Computed values

compound	symmetry	system	method	remark	V/N [Å³/atom]	expt.
rock-salt ZnO	Fm-3m	+2% uniaxial strain along [110]	PW91	-	10.2	unstrained ZnO (P63mc): volume = 11.90 Å³/atom (298 K, diffraction)
SnMnBO4	Pnma, no. 62	-	PBE+U	-	13.2	-
WMo2ReS8	Pmm2	+2% uniaxial strain along [100]	r2SCAN+D3(BJ)	-	18.0	-
Sc2GaN3	P-3m1	-	rSCAN	-	10.7	-
CoNi3Si8	C2/m, no. 12	+1.5% biaxial strain in the (010) plane	DFT-PBE	-	13.4	-
ordered NiSi0.25Ge0.75	Pm, no. 6	+1.5% uniaxial strain along [100]	DFT (r2SCAN)	-	13.0	-
ZrWMo2S8	Pmm2, no. 25	+1% uniaxial strain along [100]	PBE+D3(BJ)	-	18.3	-
AsTe	Fm-3m, no. 225	-1% biaxial strain in the (111) plane	PET-OMat-S (machine-learned potential)	-	25.8	-
4H-SiC	P63mc	-0.8% biaxial strain in the (0001) plane	DFT-PBE	-	10.4	unstrained SiC (27-layer polytype, R3m): volume = 10.34 Å³/atom (diffraction)
Y2InN3	C2/c, no. 15	-	DFT-PBEsol	-	13.8	-
Fe2PdNi	P4/mmm, no. 123	-	MACE-MPA-0 (machine-learned potential)	-	12.7	-
HfTi3Si2Ge2	Pm	at 3 GPa	DFT (LDA)	-	15.1	-
Ca2CuFeO4	P4/mmm, no. 123	+1.2% biaxial strain in the (001) plane	rigid-ion Morse (force field)	doubtful: it relaxed to a cell whose proportions differ from the given one's by over 8%	11.5	-
ordered W0.5Mo0.5O3	P21/m, no. 11	-	DFT (LDA)	-	13.6	-
Li2Zn	R3m, no. 160	-	rev-vdW-DF2	-	17.0	-
GaAl3P3As	R3m	-	MACE-MPA-0 (machine-learned potential)	-	21.4	-
PbHgSeTe	R3m, no. 160	at 0.5 GPa	DFT (LDA)	-	26.8	-
AuCu7O4	P2/m, no. 10	-	DFT-PBEsol	-	13.2	-
cubic SrNbO3	-	-2% uniaxial strain along [001]	DFT-PBEsol	-	12.8	unstrained SrNbO3 (Pnma): volume = 13.07 Å³/atom (diffraction)
CSi3	R3m, no. 160	-	DFT-PBEsol	-	14.1	-
ordered Hf0.5Zr0.5O2	I41/amd, no. 141	-	DFT-PBE	-	11.1	-
AlNbRu6	P4/mmm, no. 123	-	DFT-PBEsol	-	13.9	-
ordered GaSe0.25S0.75	P3m1, no. 156	at 1 GPa	PET-OMat-S+D3(BJ) (machine-learned potential)	-	21.6	-
Sr2TiSnO6	I4/m, no. 87	+0.75% uniaxial strain along [001]	PET-MAD-S 1.6 (machine-learned potential)	-	12.6	-
ordered Al0.75Ga0.25Bi	P-43m, no. 215	-	PET-OMAD-S (machine-learned potential)	-	32.0	-
BiCuSeO	P4/nmm, no. 129	at 2.5 GPa	DFT (r2SCAN)	-	16.9	-
MgSnSeTe	R3m, no. 160	-	WC	-	26.8	-
CsCl-type MgPd	Pm-3m	-	PET-MAD-S 1.6 (machine-learned potential)	-	15.7	volume = 15.19 Å³/atom (diffraction)
Fe6PtGe	P4/mmm, no. 123	-	DFT-PBE	-	12.5	-
Al5B2P7	Imm2	-1.5% biaxial strain in the (001) plane	DFT-PBEsol	-	17.3	-
NbPF	P-6m2, no. 187	-	DFT (LDA)	-	15.2	-
Mo12Pt2AgAl	P2/m, no. 10	-	MACE-MPA-0 (machine-learned potential)	-	15.7	-